According to SevenNet-l3i5 (machine-learned potential), NbMoCo<sub>2</sub>Si<sub>2</sub> (space group Pmn2<sub>1</sub>, orthorhombic) has an average volume per atom of 13 Å3/atom.
At the r2SCAN meta-GGA level, anatase IrO<sub>2</sub> (space group I4<sub>1</sub>/amd, tetragonal) shows a D(E) averaged from about 0.2 eV below to about 0.2 eV above E<sub>F</sub> of 0.580 states/eV per atom.
At the rSCAN level, D019 Zr<sub>3</sub>Al(0001) (10.0 Å thick film) (remark: doubtful: it includes the strain energy of another functional's geometry) shows a γ<sub>surf</sub> of 1.8 J/m².
At the PBE+D3(BJ) level, a free-standing 2D crystal of Janus PtSSe (space group P3m1, trigonal) (layer number N = 1) (remark: doubtful) shows an electron affinity χ of 4.1 eV.
At the SevenNet-l3i5 (machine-learned potential) level, Al2In2PAs3 (space group Amm2) shows a shear sound speed (polycrystalline) of 2.574 km s⁻¹ and a Θ<sub>D</sub> (elastic) of 289.8 K.
At the DFT (PBE) level, MgV<sub>2</sub>O<sub>6</sub>(110) (space group C2/m, monoclinic) (13.0 Å thick film) shows an E<sub>vac</sub> − E<sub>VBM</sub> of 7.5 eV.
At the MACE-MPA-0 (machine-learned potential) level, M'-YTaO<sub>4</sub>(010) (space group P2/c, monoclinic) (16.6 Å thick film) shows a γ<sub>surf</sub> of 0.6 J/m².
At the DFT-LDA level, the (11-20) surface of FeCo2 (space group P-6m2) (3.7 Å film) shows a D(E) averaged from about 0.2 eV below to about 0.2 eV above E<sub>F</sub> of 1.202 states/eV per atom, a spin polarisation near the Fermi level of -59.18 % and a maximum site-projected spin moment of 2.785 Bohr magnetons.
At the r²SCAN+D4 level, a free-standing 2D crystal of GaS (space group R-3m, rhombohedral) (3 ML) shows a theoretical minimum direct band gap of 2.338 eV. When GaS (3-layer polytype, R-3m) is measured, the band gap is 2.55 eV (film, room-temperature photoluminescence).
According to MACE-MPA-0 (machine-learned potential), a neutral lead antisite on the cadmium site (Pb<sub>Cd</sub>) in PbCdTe<sub>2</sub> (space group R-3m, rhombohedral) (28-site supercell, all Δμ = 0 relative to the elemental phases) has an E<sub>form</sub> of -0.1 eV.
At the PET-OMat-S (machine-learned potential) level, Mo2WO9 (space group Cmmm) shows an average volume per atom of 15 Å3/atom.
According to rSCAN, ordered Mg<sub>0.5</sub>Zn<sub>0.5</sub> (space group Amm2, orthorhombic) (remark: doubtful: it includes the strain energy of another functional's geometry) has a ΔH<sub>mix</sub> from the P63/mmc end members Zn and Mg of -51.80 meV atom⁻¹.
According to LAK, Y<sub>2</sub>ScTl<sub>9</sub> (space group P-3m1, trigonal) has a D(E) averaged from about 0.4 eV below to about 0.4 eV above E<sub>F</sub> of 0.475 states/eV per atom.
At the r2SCAN meta-GGA level, Sb2AsNF (space group C2/m) shows a theoretical largest energy gap near the Fermi level of 0.445 eV and a theoretical energy gap between occupied and unoccupied states of 0.445 eV.
According to DFT (PBE), TiMo4 (space group I4/m) has a theoretical bandgap of 0.0 eV.
According to DFT (PBEsol), a (001) thin film of Co<sub>2</sub>Pd (around 12 Å thick, {110} surface in the parent cubic setting, substitutional Ni on the outermost Co sites) has a theoretical bandgap of 0.0 eV.
According to r2SCAN meta-GGA, TiTa<sub>2</sub>N<sub>3</sub> (space group I4/mmm, tetragonal) has a D(E) averaged from about 0.2 eV below to about 0.2 eV above E<sub>F</sub> of 0.412 states/eV per atom.
At the rev-vdW-DF2 level, a free-standing 2D crystal of 3R-NbS<sub>2</sub> (space group R3m, rhombohedral) (4 ML) (remark: doubtful: differences from other cells or methods may come from unequal k-meshes, smearings or other settings) shows a cleavage energy E<sub>cl</sub> of 0.4 J/m².
At the HSE06@PBE level, a free-standing 2D crystal of Sn<sub>7</sub>ZnO<sub>8</sub> (space group Cm, monoclinic) (layer number N = 1) shows a theoretical bandgap of 3.6 eV.
At the DFT (PBE) level, PtPdSi(010) (space group C2/m, monoclinic) (3.9 Å thick film) (remark: doubtful: it includes the strain energy of another functional's geometry) shows a γ<sub>surf</sub> of 1.3 J/m².
According to rev-vdW-DF2, a niobium dopant on a molybdenum site (Nb<sub>Mo</sub>) in ordered W<sub>0.5</sub>Mo<sub>0.5</sub>Se<sub>0.5</sub>Te<sub>1.5</sub> (space group P3m1, trigonal) (on 1 of 4 sublattice sites) has a unit-cell edge length a of 3.503 angstrom, a unit-cell parameter c of 13.66 angstrom, a mean dopant–neighbour distance over the 6 closest atoms of 2.684 angstrom and an atomic volume change ΔΩ/Ω<sub>0</sub> of 0.341 %.
According to HSE06@PBE, AlAs(110) (16.2 Å thick film) has a theoretical bandgap of 1.7 eV. In experiments on bulk AlAs (zincblende, F-43m), the band gap is 2.13 eV (300 K, indirect).
According to DFT (PBE), ScIn<sub>2</sub>N<sub>3</sub>(100) (space group Cmc2<sub>1</sub>, orthorhombic) (5.3 Å thick film) has a theoretical minimum direct band gap of 1.006 eV.
At the DFT (PBE) level, m-HfO<sub>2</sub>(010) (7.8 Å thick film) shows an electron affinity χ of 1.9 eV. Experimentally, HfO2 (phase not stated) has an electron affinity of 2.7 eV.